[LDA] rhombohedral Pb₄S₃Se in R3̄m, no. 166, -2.4% strain applied along the [0001] axis: volume = 24.9 Å³ per atom
[PBEsol] trigonal ScGaN₂ in P3m1, no. 156: hole mass (harmonic mean over directions) = 2.401 m_e
[r2SCAN+rVV10] 1T-TaS₂ in P3̄m1, no. 164, 2 GPa: density of states within about 0.2 eV of the Fermi level = 0.476 states/eV per atom, mean Fermi velocity = 5.560 10⁵ m/s
[PET-MAD-S 1.6 (machine-learned potential)] monoclinic Hf₅CN₄ in C2/m, no. 12, -1% strain applied along the [010] axis: volume = 11.8 Å³ per atom
[PBEsol] OsPAs in Pmn21: energy of formation = -0.42 eV per atom
[PBEsol] M'-type YTaO₄, -1.2% equibiaxial strain in (001): lattice constant a = 5.044 Å, lattice constant b = 5.357 Å, lattice constant c = 5.328 Å, density = 7.753 g/cm³, mean distance to the nearest neighbour = 1.974 Å, shortest distance from Y to its first shell of neighbours = 2.282 Å [observed: YTaO4 (M' monoclinic, P2/c): density 7.55 g/cm³ (lightly doped phosphor); YTaO4 (P2/c): a = 5.109, c = 5.296 Å (powder, synchrotron X-ray diffraction, on the paper's own axes)]
[PBEsol] orthorhombic KHg₂ in Imma, no. 74, +1.2% strain applied along the [100] axis: density of states within about 0.2 eV of the Fermi level = 0.528 states/eV per atom
[rigid-ion Morse (force field)] orthorhombic SnGeO₄ in Cmmm, no. 65, (001)-plane biaxial strain: +1%, cell clamped out of plane (remark: without LO-TO splitting): top optical phonon = 888 cm⁻¹